[LDA] CsCdAs, (100) film, about 9 Å thick (on the ordered crystal's own axes): ionization potential = 2.8 eV
[HISS+SOC] monoclinic intermetallic La₂NiAgZn(010) (P2₁/m), 4.5-Å-thick slab (remark: doubtful: it includes the strain energy of another functional's geometry): surface formation energy = 1.0 J m⁻²
[LDA] cubic intermetallic TiRuCoAl(110) (F-43m), 8.3-Å-thick slab (remark: doubtful: it includes the strain energy of another functional's geometry): surface formation energy = 2.8 J m⁻²
[r2SCAN] monoclinic calcium lanthanum copper telluride (CaLaCuTe₃) (P2₁/m), (010)-oriented surface, 8.6-Å-thick slab: surface formation energy = 0.6 J m⁻²
[PBEsol] β-LiPb (Pm-3m), neutral lead-on-lithium antisite defect (PbLi), Pb-rich environment, 32 atoms per supercell: defect formation energy = 0.6 eV
[PBEsol] rhombohedral sodium aluminum tin oxide (NaAlSn₂O₆) (R3): formation energy per atom = -2.1 eV/atom
[r2SCAN] orthorhombic intermetallic Mg₂NiGa₃ (Cmcm): unit-cell edge length a = 5.388 Å, lattice constant b = 8.521 Å, cell length c = 8.290 Å, crystal density = 5.523 g/cc, mean distance to the closest neighbouring atom = 2.600 Å, shortest interatomic distance = 2.474 Å [lab value: a = 5.415, b = 8.651, c = 8.562 Å (single crystal, single-crystal X-ray diffraction, on the paper's own axes)]
[mBEEF] tetragonal magnesium arsenide (MgAs₂) (I4₁22), substitutional lithium on the magnesium site (LiMg), sublattice concentration 1/16 (remark: doubtful: it includes the strain energy of another functional's geometry): ΔE_sub = 1.0 eV
[rev-vdW-DF2] NbWSe2Te2 (P3m1), V substituting for Nb (next to 3 Se and 3 Te), 25% V: unit-cell edge length a = 3.477 Å, cell length c = 26.92 Å, ⟨d_NN⟩ (dopant site, 6-fold coordination) = 2.606 Å, change in average atomic volume = -0.992 %
[optB88-vdW] trigonal intermetallic RuCu₂Al₆(10-10) (P-3m1), 10.5-Å-thick slab: electronic DOS in a window of about ±0.2 eV centered on the Fermi energy = 0.454 states/eV per atom
[r2SCAN] tetragonal intermetallic Au₁₅AgIn₄ (P4/mmm), neutral gold-on-indium antisite defect (AuIn) (site 1 of 2), 40-site supercell: electronic DOS in a window of about ±0.4 eV centered on the Fermi energy = 0.303 states/eV per atom
[optB88-vdW] β-MoB2 (R-3m), Mn substituting for Mo, 1 in 8: electronic DOS in a window of about ±0.4 eV centered on the Fermi energy = 0.322 states/eV per atom
[HSE06] zircon-type scandium orthovanadate (I4₁/amd): theoretical widest band gap in the vicinity of the Fermi level = 4.252 eV, theoretical HOMO-LUMO gap = 4.252 eV [lab value: optical gap 3.49 eV (77 K, lowest band of the luminescence excitation spectrum)]
[SG4] RhPd2Cu9 (P4/mmm): electronic DOS in a window of about ±0.4 eV centered on the Fermi energy = 0.609 states/eV per atom
[r2SCAN] zirconium titanium telluride (ZrTi₃Te₈), two-dimensional (2D) nanosheet: unit-cell edge length a = 7.702 Å, out-of-plane distance between the outermost atoms = 3.472 Å
[r2SCAN] orthorhombic calcium palladium germanide (Ca₅Pd₂Ge) (Fmmm), neutral calcium vacancy defect (VCa) (site 1 of 3), 32-site supercell: electronic DOS in a window of about ±0.4 eV centered on the Fermi energy = 0.458 states/eV per atom